Crystal; Space group; System; Functional; Volume [Å³ per atom]; observed
CoAl3; P63/mmc; -; r2SCAN; 13.8; -
Ca2PtN2; I4/mmm; -; r2SCAN; 16.1; -
Bi4GeSe7; P-3m1; -; HSE06+D3; 26.3; -
Y2Mo3Si4; P21/c; -; LDA; 16.1; -
Li5SbO5; C2/m; -; r²SCAN+rVV10; 9.6; volume = 9.64 Å³/atom (diffraction)
RaSr2O3; P-3m1; -; r2SCAN; 19.1; -
Tl3NbSe4; I-43m; -; r2SCAN; 31.5; -
RhZn8GaSi6Sb16; I-4; nonmagnetic calculation; HSEsol; 26.8; -
Zr2RhCu; P21/m; -; r2SCAN; 17.9; -
MnTaO4; P-1; -; r2SCAN; 11.0; -
L12 NiPt3; Pm-3m; -; r2SCAN; 14.3; -
TiPd2Al3; P4/mmm; -; r2SCAN; 14.9; -
Ti5OsNb18O36; P3; -; r²SCAN+U; 13.1; -
La4Pd3Sn; Pmm2; -; BEEF-vdW; 28.2; -
stannite Cu2CdSiTe4; I-42m; -; r²SCAN+rVV10; 27.6; -
Zr4CN3; R-3m; -; r2SCAN; 12.3; -
Sr3Ag4Ga4; Immm; -; r2SCAN; 24.3; -
zirconium silicate; F-43m; -; r2SCAN; 23.3; ZrSiO4 (I41/amd): volume = 10.91 Å³/atom (diffraction)
La20Ag3CuS32; I-4; -; r²SCANh; 23.7; -
Ga2SiTe; I-42d; -; r2SCAN; 25.8; -
NbIn31Sn16S16; P2; -; r²SCAN+rVV10; 30.4; -
Ni2Zn11; I-43m; -; r2SCAN; 13.2; volume = 13.65 Å³/atom (diffraction)
CaMg4Sn2; R-3m; -; r2SCAN; 24.7; -
VAlB; Cmcm; -; r2SCAN; 10.8; -